Simulation summary

[DFT-HSE06] Sn2PbSr3O9 (P-3m1, no. 164), at 8 GPa: atomic volume = 13.3 Å^3/atom
[DFT-PBEsol] Ga2CuNiPt4 (P4/mmm, no. 123): atomic volume = 13.7 Å^3/atom
[DFT-r2SCAN] Zn2Cd2SeTe3 (Pmm2, no. 25): atomic volume = 30.2 Å^3/atom
[DFT-r2SCAN] Ga7AlN8 (Cm), at 4 GPa: atomic volume = 11.1 Å^3/atom
[DFT-PBEsol] Ca2V2S3O3 (Fmm2) (remark: not the ground state): atomic volume = 14.8 Å^3/atom
[MACE-MPA-0 (machine-learned potential)] rock-salt PuAs: atomic volume = 25.2 Å^3/atom
[DFT-PBEsol] Ba2IrO4 (I4/mmm), +2% biaxial strain in the (001) plane: atomic volume = 15.4 Å^3/atom
[DFT-PBEsol] V2WC (Cmcm, no. 63): atomic volume = 11.1 Å^3/atom
[DFT-PBEsol] Sn3Pd12Sb (Fmm2, no. 42): atomic volume = 15.7 Å^3/atom
[DFT-HSE06] YSc3O6 (R-3): atomic volume = 13.2 Å^3/atom
[PET-OMat-S (machine-learned potential)] AlCoIrNb (P42/mmc, no. 131): atomic volume = 14.6 Å^3/atom
[DFT-r2SCAN] Ga4InHgS8 (P-42m, no. 111): atomic volume = 23.5 Å^3/atom
[vdW-DF3-opt1] Nb3TiC2P2 (P3m1, no. 156): atomic volume = 13.2 Å^3/atom
[rVV10] C36H32O4 (P-1, no. 2), at 3 GPa: atomic volume = 7.9 Å^3/atom [measured: C36H32O4 (P-1) at ambient pressure: volume 9.74 Å³/atom (293 K, diffraction)]
[DFT-HSE06] CsScS2 (R-3m): atomic volume = 25.9 Å^3/atom
[DFT-PBEsol] In5GaAl2N2P6 (Cm), +2% uniaxial strain along [001]: atomic volume = 21.0 Å^3/atom